hexagonal tantalum disilicide
functional: r2SCAN+rVV10
incompressibility: 199 GPa
experiment: bulk modulus = 192.5 GPa (295 K, resonant ultrasound spectroscopy)

La4YON4 (C2/m, monoclinic), start: r²SCAN
functional: G0W0@r2SCAN
G0W0 electron lifetime at 2 eV: 4.9 fs
G0W0 electron inelastic mean free path at 2 eV: 2.2 nm
G0W0 hole lifetime at 2 eV: 15.4 fs
hot-hole inelastic mean free path λh at 2 eV from one-shot GW: 2.0 nm
G0W0 electron inelastic mean free path at 5 eV: 0.6 nm

GaSiO3 (P-31m, trigonal)
functional: r2SCAN
atomic volume: 11 Å³ per atom

ZrGa2Al (P-3m1, trigonal)
functional: r2SCAN
total magnetic moment per atom: 0.0 μB/atom

SrCa2Sn3Te6 (P-3m1, trigonal), (01-13) facet
functional: r2SCAN+rVV10
specific surface energy: 0.4 J m⁻²

Cs2MgO2 (Ibam)
functional: HSE06
total magnetic moment per atom: 0.0 μB/atom

L21 Co2TaAl, without spin polarization
functional: r2SCAN
formation enthalpy: -0.3 eV atom⁻¹

TmV17B36 (P6/mmm, hexagonal)
functional: PBEsol
formation enthalpy: -0.8 eV atom⁻¹

dizirconium trioxide (Zr2O3) (P-4m2, tetragonal), (1 1 1) facet
functional: PBEsol
work function Φ: 1.8 eV

W2ReSi6 (Fmmm, orthorhombic), compare: mixture
functional: BEEF-vdW
energy of formation ΔEf at the BEEF-vdW level: -0.288 eV atom⁻¹
Bayesian error estimate for the energy of formation (BEEF-vdW): 0.270 eV atom⁻¹
ensemble uncertainty of the reaction energy for formation from the competing phases: 29 meV/atom
ensemble fraction with E < E(competing-phase mixture): 8 %

La2NiSn6 (Fm-3m)
functional: r2SCAN
atomic volume: 26 Å³ per atom

TaVO4 (I41md, tetragonal), (1 0 0) facet
functional: RPBE
RPBE-calculated hydrogen adsorption energy ΔE_H*: 0.09 eV

RbBa3Ir6O19 (R3, rhombohedral), neutral O-site vacancy
functional: r2SCAN
net magnetic moment of the vacancy supercell relative to the pristine supercell: 0.37 μB

Sr3Bi4O9 (P21/m, monoclinic)
functional: r2SCAN+rVV10
atomic volume: 18 Å³ per atom

SnSbSe2S2 (P-3m1, trigonal)
functional: r2SCAN+rVV10
density: 5.14 g/cm³
ΔE vs. competing phases: 70 meV/atom
cohesive energy: 3.28 eV atom⁻¹
density of states at the Fermi energy: 0.24 per eV per atom

SrMgGe (Pnma, orthorhombic)
functional: HSE06
computed direct gap Eg^dir: 0.41 eV
computed SOC-corrected band gap: 0.35 eV